Computed values

- Ga3Al2P5 (R3m), (11-20) surface, 3.9 Å film: DFT (PBE) ionization potential 5.8 eV
- (0001) β-silicon nitride surface, 7.3 Å thick: DFT (PBEsol) ionization potential 5.8 eV
- Ga2AsP (Cm), (010) surface, 5.9 Å film: HSE06@PBE ionization potential 5.9 eV
- tetragonal SrHfO3 (I4/mcm), (100) surface, 8.7 Å film: DFT (PBEsol) ionization potential 5.7 eV
- ordered W₀.₅Mo₀.₅Te₂ (Cm, #8), 2D sheet, layer count 1: PBE+D3(BJ) ionization potential 4.7 eV
- (1 1 0) zinc-blende aluminum phosphide surface, 9.7 Å thick: DFT (r2SCAN) ionization potential 6.0 eV
- (1 0 0) PdSeS surface (Pca2₁, #29), 8.5 Å thick: DFT (PBEsol) ionization potential 5.2 eV
- SnSO4, sheet: PBE0@PBE ionization potential 9.1 eV
- (0 0 1) rock-salt lead selenide surface, 15.3 Å thick: DFT (PBEsol) ionization potential 4.4 eV
- orthorhombic tin selenide (Pnma, #62), 2D sheet, layer count 1: DFT-LDA ionization potential 4.6 eV [experiment: SnSe (orthorhombic (GeS-type, Pnma)): ionisation energy 4.92 eV ((100) face, XPS secondary cut-off)]
- Sc2GaN3 (Cmc21), (100) surface, 10.7 Å film: DFT (PBEsol) ionization potential 3.0 eV
- Ga4P2AsSb (R3m), (11-20) surface, 10.2 Å film: PBE0 ionization potential 5.5 eV
- (1 0 0) ordered ZnSe₀.₂Te₀.₈ surface (Imm2, #44), 4.2 Å thick: DFT (PBEsol) ionization potential 5.4 eV
- ordered GaSe₀.₅S₀.₅ (P6₃mc, #186), 2D sheet, 3-layer slab: HSE06@PBE (remark: doubtful) ionization potential 6.3 eV
- (112̄0) ordered Cd₀.₅Zn₀.₅Se₀.₂₅Te₀.₇₅ surface (R3m, #160), 6.7 Å thick: DFT (PBE) ionization potential 5.3 eV
- delafossite LaCuO2 (R-3m), (11-20) surface, 7.6 Å film: DFT (PBE) ionization potential 3.6 eV
- titanium tin oxide TiSnO₄ (Cmmm, #65), (0 1 0) slab, 6.7 Å thick: DFT (PBE) ionization potential 7.5 eV
- ZrNCl (R-3m), sheet, 1 layer: DFT-LDA ionization potential 6.9 eV
- 6H-lead iodide (P3m1, #156), 2D sheet, 2-layer slab: DFT-LDA ionization potential 6.5 eV
- tin mercury selenide SnHgSe₂ (Cm, #8), 2D sheet, layer count 1: r2SCAN+D3(BJ) ionization potential 5.8 eV
- (1 1 0) cesium hexafluorogermanate surface (Fm3̄m, #225), 13.0 Å thick: PBE0@PBE ionization potential 10.3 eV
- (1 1 0) chalcopyrite silver indium selenide surface (I4̄2d, #122), 6.4 Å thick: DFT (r2SCAN) ionization potential 5.9 eV
- (1 1 0) cubic aluminum antimonide surface, 6.6 Å thick: rVV10 ionization potential 5.0 eV [experiment: ionisation energy 5.22 eV ((110) face)]
- Cs2HfS3 (P21/m), (010) surface, 7.7 Å film: DFT (PBEsol) ionization potential 4.4 eV
- (1 0 0) CsCNS surface (Pnma, #62), 4.0 Å thick: DFT (PBEsol) ionization potential 5.9 eV
- lanthanum silver oxide LaAgO₂ (R3̄m, #166), (112̄0) slab, 7.7 Å thick: HSE06@PBE ionization potential 5.5 eV
- ordered GaTe₀.₅Se₀.₅ (P3̄m1, #164), 2D sheet, 2-layer slab: LAK ionization potential 5.6 eV
- magnesium manganese zinc chloride MgMnZn₂Cl₈, 2D sheet: PBE0 ionization potential 8.4 eV
- barium telluride, thin film exposing the (110) face, film thickness ~10 Å: DFT (PBEsol) ionization potential 4.1 eV
- (112̄0) NaNCO surface (R3m, #160), 6.9 Å thick: DFT (PBEsol) ionization potential 6.3 eV
- (112̄0) ordered Mg₀.₅Cd₀.₅Se surface (P3m1, #156), 8.6 Å thick: PBE+D3 ionization potential 6.1 eV
- (0001) ilmenite-type cadmium metastannate surface, 9.9 Å thick: DFT (PBE) ionization potential 6.2 eV